Relaxed structures from a DFT study of interstitial Si in Ga2O3 (R-3c)

They can include metastable forms, forms that only their symmetry keeps from distorting, and reference structures, such as a clean host or a free molecule. Many lattices were held, and may come from another functional.

A supercell with the defect (32 Ga, 48 O and 1 Si atoms, charge +4), relaxed in r2SCAN:
81
Lattice="-4.9964 -8.6539 0 -9.9927 0 0 -4.9964 -2.8846 -8.9768" pbc="T T T"
Ga -9.99 -8.678 -8.7
Ga -12.513 -4.316 -8.699
Ga -7.475 -4.311 -8.7
Ga -14.988 -8.652 -8.44
O -9.154 -7.092 -7.975
O -11.56 -5.832 -7.975
O -9.264 -4.378 -7.974
O -8.994 -10.094 -7.858
O -14.236 -4.47 -7.858
O -6.748 -2.74 -7.857
O -13.955 -10.071 -7.806
O -16.734 -8.838 -7.804
O -11.682 -8.739 -7.786
O -14.277 -7.048 -7.804
O -6.572 -5.747 -7.788
O -11.722 -2.815 -7.787
Ga -7.474 -7.262 -7.058
Ga -12.545 -7.203 -7.058
Ga -4.996 -2.884 -7.062
Ga -9.958 -2.839 -7.058
Ga -9.993 -5.768 -6.92
Ga -17.494 -10.11 -6.419
Ga -12.475 -10.095 -6.419
Ga -14.997 -5.756 -6.419
O -15.741 -10.276 -5.601
O -10.754 -10.251 -5.61
O -13.211 -8.498 -5.6
O -8.245 -8.48 -5.592
O -16.016 -7.191 -5.6
O -13.213 -5.93 -5.593
O -5.732 -4.19 -5.609
O -13.491 -2.869 -5.608
O -8.52 -2.899 -5.591
O -10.73 -7.045 -5.519
O -8.519 -5.77 -5.52
O -10.729 -4.496 -5.519
Ga -14.99 -8.654 -4.781
Ga -9.98 -8.729 -4.818
Ga -12.562 -4.302 -4.816
Ga -7.437 -4.277 -4.816
Si -9.992 -5.769 -4.488
Ga -12.549 -7.261 -4.16
Ga -7.423 -7.236 -4.161
Ga -4.996 -2.884 -4.196
Ga -10.006 -2.809 -4.159
O -9.257 -7.041 -3.458
O -11.466 -5.767 -3.457
O -9.256 -4.493 -3.458
O -6.494 -8.668 -3.369
O -11.465 -8.639 -3.386
O -14.253 -7.348 -3.368
O -6.772 -5.608 -3.384
O -3.969 -4.347 -3.377
O -11.741 -3.058 -3.384
O -6.774 -3.04 -3.376
O -9.232 -1.287 -3.367
O -4.244 -1.261 -3.376
Ga -4.988 -5.782 -2.557
Ga -7.51 -1.443 -2.557
Ga -2.491 -1.428 -2.557
Ga -9.993 -5.771 -2.057
Ga -14.989 -8.654 -1.914
Ga -10.027 -8.699 -1.918
Ga -12.511 -4.276 -1.918
Ga -7.441 -4.335 -1.919
O -8.263 -8.723 -1.189
O -13.414 -5.791 -1.189
O -5.708 -4.49 -1.173
O -8.303 -2.799 -1.191
O -3.252 -2.7 -1.172
O -6.03 -1.467 -1.171
O -13.238 -8.798 -1.12
O -5.75 -7.068 -1.119
O -10.991 -1.444 -1.119
O -10.721 -7.161 -1.003
O -8.426 -5.706 -1.001
O -10.831 -4.446 -1.002
Ga -4.997 -2.886 -0.537
Ga -12.51 -7.227 -0.277
Ga -7.473 -7.222 -0.278
Ga -9.996 -2.86 -0.277

A supercell with the defect (64 Ga, 96 O and 1 Si atoms, charge +4), relaxed in r2SCAN:
161
Lattice="9.9927 -5.7693 -4.4884 0 11.5386 -4.4884 9.9927 5.7693 4.4884" pbc="T T T"
O 10.726 4.189 -7.861
O 8.237 5.91 -7.845
Ga 9.98 5.776 -7.046
Ga 9.991 2.897 -6.454
Ga 7.498 7.235 -6.438
Ga 12.448 7.211 -6.427
O 14.219 7.059 -5.651
O 9.256 -1.562 -5.613
O 11.695 0.178 -5.61
O 8.951 1.489 -5.609
O 11.719 2.766 -5.616
O 9.228 4.46 -5.619
O 14.221 4.453 -5.604
O 6.456 5.764 -5.607
O 11.489 5.773 -5.603
O 9.215 7.074 -5.602
O 6.717 8.797 -5.613
O 11.705 8.795 -5.617
O 3.99 10.04 -5.609
Ga 14.989 8.654 -5.049
Ga 9.979 0.015 -4.771
Ga 12.475 4.33 -4.795
Ga 7.536 4.394 -4.805
Ga 4.99 8.635 -4.771
Ga 9.968 8.661 -4.792
Si 4.996 2.885 -4.488
Ga 9.987 -2.869 -4.182
Ga 7.573 1.439 -4.172
Ga 12.484 1.468 -4.186
Ga 14.995 5.739 -4.224
Ga 4.959 5.839 -4.171
Ga 9.973 5.766 -4.207
Ga 2.479 10.078 -4.185
Ga 7.484 10.084 -4.182
Ga 12.461 10.106 -4.224
Ga 17.51 10.117 -4.224
O 5.743 1.62 -3.464
O 3.527 2.87 -3.465
O 5.718 4.164 -3.464
O 15.826 7.323 -3.468
O 13.418 8.595 -3.468
O 15.723 10.044 -3.468
O 10.967 -4.32 -3.373
O 8.255 -2.997 -3.362
O 10.744 -1.295 -3.375
O 5.765 -1.238 -3.368
O 8.477 0.007 -3.358
O 13.469 0.03 -3.361
O 10.734 1.326 -3.375
O 13.254 3.04 -3.373
O 8.219 3.06 -3.37
O 15.989 4.335 -3.356
O 10.977 4.351 -3.364
O 3.233 5.589 -3.37
O 8.182 5.612 -3.368
O 5.748 7.337 -3.358
O 10.69 7.333 -3.368
O 3.478 8.633 -3.375
O 8.461 8.648 -3.362
O 10.749 9.948 -3.356
O 5.742 9.952 -3.375
O 3.232 11.65 -3.361
O 8.25 11.658 -3.373
O 10.994 12.964 -3.373
O 13.223 -3.015 -3.326
O 13.281 5.683 -3.331
O 18.416 8.66 -3.331
O 13.27 11.619 -3.331
O 5.993 12.959 -3.326
Ga 12.468 -1.406 -2.551
Ga 15 2.892 -2.557
Ga 17.537 7.133 -2.606
Ga 12.397 7.208 -2.606
Ga 4.976 11.501 -2.55
Ga 9.993 11.525 -2.557
Ga 15.032 11.621 -2.606
Ga 7.505 -1.435 -2.523
Ga 10.014 2.893 -2.54
Ga 2.48 7.227 -2.54
Ga 7.483 7.217 -2.523
Ga 14.989 8.654 -2.433
Ga 4.996 2.885 -2.056
Ga 12.502 4.322 -1.966
Ga 12.48 12.974 -1.966
Ga 4.953 -0.083 -1.883
Ga 9.992 0.014 -1.932
Ga 15.009 0.038 -1.938
Ga 7.587 4.331 -1.883
Ga 17.505 4.312 -1.949
Ga 2.448 4.406 -1.883
Ga 4.985 8.647 -1.932
Ga 9.971 8.646 -1.95
Ga 7.517 12.944 -1.938
O 13.992 -1.42 -1.163
O 6.715 -0.08 -1.158
O 1.569 2.879 -1.158
O 6.704 5.856 -1.158
O 6.762 14.554 -1.163
O 8.99 -1.425 -1.116
O 11.735 -0.119 -1.116
O 16.753 -0.111 -1.128
O 9.236 1.591 -1.133
O 14.243 1.587 -1.114
O 11.524 2.891 -1.127
O 16.507 2.906 -1.113
O 9.295 4.206 -1.121
O 14.237 4.201 -1.13
O 11.802 5.927 -1.121
O 16.752 5.95 -1.118
O 3.996 7.204 -1.132
O 9.008 7.188 -1.125
O 6.731 8.499 -1.116
O 11.766 8.479 -1.119
O 9.251 10.213 -1.114
O 6.516 11.508 -1.128
O 11.509 11.531 -1.131
O 9.241 12.834 -1.114
O 14.22 12.777 -1.12
O 11.73 14.536 -1.127
O 9.018 15.859 -1.116
O 4.262 1.495 -1.021
O 6.567 2.944 -1.021
O 4.159 4.216 -1.021
O 14.267 7.374 -1.024
O 16.458 8.668 -1.024
O 14.242 9.919 -1.024
Ga 2.475 1.422 -0.265
Ga 7.523 1.433 -0.265
Ga 12.501 1.455 -0.307
Ga 17.505 1.461 -0.303
Ga 15.025 5.7 -0.317
Ga 4.99 5.799 -0.265
Ga 10.012 5.774 -0.282
Ga 7.501 10.071 -0.303
Ga 12.412 10.099 -0.317
Ga 9.998 14.408 -0.307
Ga 10.017 2.878 0.303
Ga 14.995 2.903 0.282
Ga 12.449 7.145 0.317
Ga 7.51 7.209 0.307
Ga 10.006 11.524 0.281
Ga 4.996 2.885 0.561
O 15.995 1.499 1.121
O 8.28 2.744 1.128
O 13.268 2.742 1.125
O 10.77 4.465 1.113
O 8.496 5.766 1.113
O 13.529 5.775 1.118
O 5.764 7.086 1.116
O 10.757 7.079 1.13
O 8.266 8.773 1.127
O 11.034 10.05 1.12
O 8.29 11.361 1.121
O 10.729 13.101 1.124
O 5.766 4.48 1.162
Ga 7.537 4.328 1.938
Ga 12.487 4.304 1.949
Ga 9.994 8.641 1.965
Ga 10.004 5.763 2.557
O 11.748 5.629 3.356
O 9.259 7.35 3.372

A supercell with the defect (32 Ga, 48 O and 1 Si atoms, charge +4), relaxed in HSE06:
81
Lattice="-4.9859 -8.6358 0 -9.9717 0 0 -4.9859 -2.8786 -8.9693" pbc="T T T"
Ga -9.974 -8.66 -8.685
Ga -12.485 -4.303 -8.685
Ga -7.458 -4.306 -8.686
Ga -14.957 -8.633 -8.424
O -9.139 -7.079 -7.963
O -11.536 -5.816 -7.963
O -9.242 -4.37 -7.962
O -8.977 -10.072 -7.854
O -14.206 -4.459 -7.855
O -6.733 -2.735 -7.854
O -13.929 -10.048 -7.801
O -16.696 -8.818 -7.8
O -11.661 -8.715 -7.779
O -14.247 -7.036 -7.799
O -6.562 -5.74 -7.781
O -11.692 -2.81 -7.781
Ga -7.461 -7.251 -7.057
Ga -12.522 -7.184 -7.056
Ga -4.986 -2.878 -7.064
Ga -9.933 -2.832 -7.058
Ga -9.972 -5.755 -6.914
Ga -17.456 -10.091 -6.411
Ga -12.449 -10.071 -6.411
Ga -14.969 -5.745 -6.411
O -15.708 -10.253 -5.595
O -10.732 -10.225 -5.608
O -13.186 -8.481 -5.594
O -8.227 -8.465 -5.589
O -15.981 -7.178 -5.594
O -13.189 -5.916 -5.589
O -5.724 -4.184 -5.607
O -13.46 -2.866 -5.606
O -8.501 -2.891 -5.589
O -10.704 -7.03 -5.512
O -8.504 -5.755 -5.513
O -10.709 -4.49 -5.511
Ga -9.957 -8.71 -4.818
Ga -14.959 -8.636 -4.777
Ga -12.538 -4.295 -4.816
Ga -7.423 -4.266 -4.817
Si -9.972 -5.757 -4.485
Ga -12.521 -7.248 -4.153
Ga -7.406 -7.219 -4.154
Ga -4.986 -2.878 -4.193
Ga -9.988 -2.803 -4.153
O -9.235 -7.024 -3.459
O -11.44 -5.759 -3.457
O -9.241 -4.483 -3.459
O -11.444 -8.623 -3.382
O -6.484 -8.648 -3.364
O -14.22 -7.33 -3.363
O -6.756 -5.598 -3.381
O -3.963 -4.336 -3.376
O -11.717 -3.049 -3.381
O -6.759 -3.033 -3.376
O -9.213 -1.289 -3.363
O -4.236 -1.261 -3.376
Ga -4.975 -5.769 -2.559
Ga -7.496 -1.443 -2.559
Ga -2.489 -1.423 -2.559
Ga -9.972 -5.759 -2.056
Ga -10.011 -8.682 -1.912
Ga -14.958 -8.636 -1.906
Ga -12.484 -4.263 -1.913
Ga -7.423 -4.33 -1.914
O -8.253 -8.704 -1.189
O -13.383 -5.774 -1.189
O -5.698 -4.478 -1.171
O -8.283 -2.799 -1.192
O -3.248 -2.696 -1.17
O -6.015 -1.465 -1.17
O -13.211 -8.779 -1.116
O -5.739 -7.055 -1.116
O -10.968 -1.442 -1.116
O -10.703 -7.144 -1.008
O -8.408 -5.698 -1.007
O -10.805 -4.434 -1.007
Ga -4.987 -2.88 -0.546
Ga -12.487 -7.207 -0.284
Ga -7.46 -7.211 -0.285
Ga -9.97 -2.854 -0.285

A supercell with the defect (32 Ga, 48 O and 1 Si atoms, charge +4), relaxed in PBEsol:
81
Lattice="-5.0039 -8.667 0 -10.0078 0 0 -5.0039 -2.889 -8.9679" pbc="T T T"
Ga -10.008 -8.691 -8.684
Ga -12.531 -4.321 -8.684
Ga -7.486 -4.32 -8.684
Ga -15.011 -8.664 -8.406
O -9.167 -7.102 -7.976
O -11.578 -5.843 -7.977
O -9.28 -4.381 -7.975
O -9.006 -10.108 -7.851
O -14.257 -4.478 -7.851
O -13.974 -10.088 -7.796
O -16.762 -8.852 -7.794
O -11.701 -8.753 -7.774
O -14.298 -7.055 -7.793
O -6.58 -5.755 -7.778
O -11.742 -2.818 -7.777
O -6.761 -2.742 -7.85
Ga -7.489 -7.271 -7.057
Ga -12.561 -7.212 -7.055
Ga -5.005 -2.889 -7.066
Ga -9.974 -2.846 -7.057
Ga -10.008 -5.775 -6.926
Ga -17.521 -10.125 -6.403
Ga -12.495 -10.109 -6.403
Ga -15.02 -5.766 -6.403
O -15.763 -10.294 -5.595
O -10.768 -10.269 -5.606
O -13.232 -8.509 -5.594
O -8.257 -8.491 -5.586
O -16.043 -7.203 -5.594
O -13.231 -5.94 -5.586
O -5.74 -4.195 -5.605
O -13.515 -2.874 -5.603
O -8.536 -2.904 -5.584
O -10.75 -7.059 -5.52
O -8.529 -5.781 -5.521
O -10.746 -4.5 -5.519
Ga -15.013 -8.667 -4.783
Ga -9.997 -8.741 -4.823
Ga -12.58 -4.308 -4.82
Ga -7.449 -4.285 -4.822
Si -10.008 -5.778 -4.484
Ga -5.004 -2.888 -4.185
Ga -12.568 -7.27 -4.147
Ga -7.436 -7.248 -4.148
Ga -10.02 -2.815 -4.146
O -11.481 -8.652 -3.385
O -6.502 -8.681 -3.365
O -14.277 -7.361 -3.363
O -9.27 -7.056 -3.45
O -11.488 -5.775 -3.448
O -6.786 -5.615 -3.383
O -9.267 -4.497 -3.449
O -3.974 -4.353 -3.375
O -11.759 -3.065 -3.383
O -6.785 -3.046 -3.374
O -9.248 -1.286 -3.363
O -4.253 -1.262 -3.374
Ga -4.997 -5.79 -2.565
Ga -7.522 -1.446 -2.566
Ga -2.496 -1.431 -2.566
Ga -10.009 -5.781 -2.043
Ga -15.012 -8.667 -1.903
Ga -10.043 -8.71 -1.911
Ga -12.528 -4.285 -1.912
Ga -7.456 -4.343 -1.914
O -8.275 -8.738 -1.192
O -13.436 -5.8 -1.191
O -5.719 -4.501 -1.175
O -8.316 -2.803 -1.194
O -3.254 -2.704 -1.174
O -6.042 -1.467 -1.173
O -13.256 -8.814 -1.119
O -5.759 -7.077 -1.118
O -11.01 -1.448 -1.117
O -10.736 -7.175 -0.994
O -8.439 -5.712 -0.992
O -10.85 -4.454 -0.993
Ga -5.006 -2.892 -0.562
Ga -12.531 -7.236 -0.284
Ga -7.486 -7.235 -0.285
Ga -10.009 -2.865 -0.285
